First-principles data

formula  space group  system  theory  remark  computed smallest direct gap [eV]  measured
rocksalt NaF  Fm-3m, #225  uniaxial strain ∥ [110]: +2%  GW (G0W0@PBE)  -  10.26  unstrained NaF (Fm-3m): band gap = 11.5 eV
KScO2  R-3m, #166  +1.6% equibiaxial strain in (0001)  r2SCAN  -  4.533  -
γ-Si3N4  Fd-3m  -  r²SCAN+D4  -  4.027  band gap = 4.8 eV (c (cubic))
GeSb2Se2Te2  -  sheet, +2.25% uniaxial strain along a shortest lattice vector  PBE  -  0.746  -
GeSi2  Cm  at 2 GPa  mBJ  -  1.158  -
Ga4TeSe2S  P3m1, #156  -  HSE06@PBE  -  1.258  -
LaH2F  P6/mmm  +2% uniaxial strain along [11-20]  PBEsol  -  2.280  -
K6Si2O7  P21/c, #14  uniaxial strain ∥ [010]: +2.4%  HSE06+D3(BJ)-ATM  -  5.232  -
Sr2HfPbO6  Fm-3m  -  HSE06  -  4.283  -
PbZrO3  Pnma, #62  -  HSE06@PBE  -  3.854  -
SnWO5  Pm, #6  -  GW (G0W0@PBE)  -  2.241  -
HgS  P3221, #154  lattice fixed to that of HgSe  HSE06  -  2.975  unstrained HgS (hexagonal, P3121): band gap = 2.0 eV (300 K)
TlCl  Cmcm, #63  -  HSE06@PBE  -  2.903  TlCl (Pm-3m): smallest direct gap = 3.42 eV
Al3P2As  P3m1, #156  uniaxial strain ∥ [0001]: -3.6%  GW (G0W0@LDA)  -  2.681  -
Tl3AsSe3  R3m, #160  -  PW91  -  0.767  band gap = 1.3 eV
Zn3STe2  C222, #21  +1.2% equibiaxial strain in (001)  HSE06@PBE  -  1.991  -
Al4TeSeS2  P3m1, #156  pressure: 6 GPa  LAK  -  2.131  -
ordered Sc0.75Al0.25N  Cmmm, #65  uniaxial strain ∥ [001]: +1%  GW (G0W0@PBE)  -  0.999  -
Sr3Zr2SnO9  P4/mmm, #123  -  mBJ  -  4.564  -
CdZnSeTe  Pmm2, #25  -1.6% equibiaxial strain in (100)  BLYP+D3  -  0.735  -
3R-MoS2  -  -  r²SCAN+rVV10  -  1.800  -
CuGaBr4  -  sheet  optB88-vdW  -  0.430  -
Sr2HfSnO6  I4/m, #87  -  r²SCAN+rVV10  -  4.984  -
Pb2ZrTiO6  R3m, #160  +0.5% equibiaxial strain in (0001)  HSE03  -  4.022  -
ZnGeN2  P3m1, #156  +0.8% equibiaxial strain in (10-10)  PBE  doubtful: the gap is so narrow that the bands may be crossed or inverted  0.021  unstrained ZnGeN2 (orthorhombic, Pna21): band gap = 3.3 eV
MgZnPI  P3m1, #156  +1.6% equibiaxial strain in (0001)  HSE06  -  1.665  -
Ge2NF  Aem2, #39  pressure: 4.5 GPa  PBE0@PBE  -  1.964  -
Li2HN  R3m  -  LDA  -  2.651  -
GeP  -  sheet, -0.5% biaxial strain in its plane  PBEsol  -  1.759  -
InAl2As3  C222  +1.6% uniaxial strain along [010], other dimensions held  LDA  -  0.830  -
ordered Hf0.5Zr0.5O2  P-4m2, #115  -2.25% equibiaxial strain in (001)  HSE06@PBE  -  6.466  -
fluorite-type PbF2  -  -  HSEsol  -  5.825  band gap = 5.84 eV (298 K, reflectance)